rhombohedral BiInSe$_2$Te (R3m, rhombohedral), atomically thin sheet, 2 layers by optB88-vdW (remark: doubtful) => ionization potential 5.7 eV
tetragonal AlIn$_2$GaAs$_4$ (P$\bar{4}$2m, tetragonal) by r2SCAN meta-GGA => lattice constant a 5.875 Å, lattice constant c 5.912 Å
monoclinic ordered Zr$_{0.5}$Ti$_{0.5}$O$_2$(001) surface (P2/c, monoclinic), 10.3 Å film by r2SCAN meta-GGA (remark: doubtful: it includes the strain energy of another functional's geometry) => surface energy 1.2 J/m²
tetragonal PdIn$_2$(010) surface (I4/mmm, tetragonal), 7.3 Å film by GGA-PBEsol => work function 4.4 eV
trigonal ordered Ga$_{0.5}$Al$_{0.5}$P (P3m1, trigonal), H$_{\mathrm{i}}^{0}$ defect, 36-atom cell by GGA-PBEsol => largest shift of a host atom 0.496 Å
Mg$_2$ZnO$_3$, slab cut parallel to the (001) plane, about 9 Å thick ({110} on the underlying cubic axes), with Cd for the outermost Mg by HSE06 hybrid DFT => theoretical smallest direct gap 1.454 eV
rhombohedral Ag$_2$TaNbO$_6$ (R3, rhombohedral) by GGA-PBEsol => elastic Debye temperature 328.9 K
tetragonal Cs$_2$SnBrI$_5$ (I4mm, tetragonal) by r2SCAN meta-GGA => theoretical widest gap near the Fermi level 2.349 eV, theoretical gap between filled and empty levels 0.558 eV [experimental value: Cs2SnBrI5 (alloy, Fm-3m): band gap 1.38 eV (film, optical absorption edge)]